First-principles data

## Sc₂TaNbO₈ (space group P2, #3)
r²SCAN results
D_calc: 5.812 g/cc
mean distance to the closest neighbouring atom: 1.951 angstrom
cell parameter a: 4.821 angstrom
length of lattice vector b: 5.699 angstrom
lattice constant c: 5.114 angstrom
lattice parameter β (conventional cell): 91.28 deg

## UCdO4 (space group R-3m), +3% biaxial strain in the (0001) plane
r²SCAN results
average electron effective mass: 3.58 m_e

## RbSbF₄ (space group C2, #5)
r²SCAN results
D_calc: 4.065 g/cc
mean distance to the closest neighbouring atom: 2.140 angstrom
length of lattice vector b: 4.712 angstrom
lattice constant c: 6.568 angstrom
lattice parameter β (conventional cell): 106.6 deg
mean distance d_avg of the 8 nearest atoms from the Rb site: 2.941 angstrom

## LaNiGaSi (space group Cmcm, #63)
GGA-PBEsol results
volume per atom: 18.4 Å³/atom

## VPb (space group P2₁3, #198)
HSE results
theoretical bandgap: 0.00 eV

## Sc₄IrAg₂Zn (space group R3̄m, #166)
r²SCAN results
volume per atom: 18.7 Å³/atom

## BaAg2AlSe4 (space group I-42m)
PET-OMAD-S (machine-learned potential) results
lowest zone-center optical phonon frequency (negative if imaginary): -49.62 cm⁻¹

## Ti₆GaSi (space group P6̄m2, #187)
WC results
reflectance (589 nm): 59.30 %
n at 589 nm: 3.272
extinction coefficient at 589 nm: 3.729
n at 193 nm: 1.484
extinction coefficient at 193 nm: 2.591

## Co₆PtNi (space group C2/m, #12), +2.4% uniaxial deformation along [100]
EAM (force field) results
volume per atom: 11.5 Å³/atom

## Zr₃NbAl₂C₂ (space group P3̄m1, #164), P3̄m1 atomic arrangement with 0% mixed pairs
MACE-MPA-0 (machine-learned potential) results
E_form: -0.65 eV/atom

## La₅Cd₂Sn (space group I4/mcm, #140), -1.2% isotropic strain within the (001) plane
WC results
DOS within ~0.4 eV of EF: 1.386 states/eV per atom

## SrCdGeSe4 (space group Ama2)
GLLB-SC results
theoretical direct band gap: 2.704 eV
measured: band gap = 1.9 eV (orthorhombic)

## Fe₃In₂Si₄ (space group Cmcm, #63)
PET-OMat-S (machine-learned potential) results
E_form: -0.11 eV/atom

## TaPt₄Al₅ (space group P4/mmm, #123)
PET-OMat-S (machine-learned potential) results
volume per atom: 15.1 Å³/atom

## Cu3AgGa2Al2Te8 (space group C2)
HSE results
theoretical bandgap: 1.02 eV

## SrMgSSe (space group R3m, #160)
SCAN+rVV10 results
theoretical bandgap: 2.88 eV

## Fe₅Ge (space group P3̄m1, #164), -1% isotropic strain within the (112̄0) plane
GGA-PBEsol results
magnetic moment per atom: 1.63 Bohr magnetons per atom

## Mg₃Lu₄Al (space group P4/mmm, #123), -1.2% isotropic strain within the (001) plane
HSE results
DOS within ~0.2 eV of EF: 0.563 states/eV per atom
strain energy: 1.868 meV per atom
average in-plane normal stress (+ tensile, − compressive): -0.689 GPa

## KRbNaHoF₆ (space group P4₂/mmc, #131)
SevenNet-l3i5 (machine-learned potential) results
E_form: -3.33 eV/atom

## TiCr₂ (space group Fd3̄m, #227), under an applied pressure of 12 GPa
GGA-PBEsol results
volume per atom: 12.3 Å³/atom
measured: TiCr2 (P63/mmc) at ambient pressure: volume = 14.05 Å³/atom (diffraction)

## TiMoCo₆ (space group P6̄m2, #187), under an applied pressure of 16 GPa
r²SCAN results
volume strain εV: -5.239 %

## SrPt2GaAl (space group I-4m2)
OFR2 results
E_form: -0.93 eV/atom

## PbHf₅C₃Ge₃ (space group P3m1, #156)
LDA results
remark: doubtful: it includes the strain energy of another functional's geometry
E_form: -0.02 eV/atom

## TiWNiSi3 (space group Amm2)
SCAN results
DOS within ~0.2 eV of EF: 0.472 states/eV per atom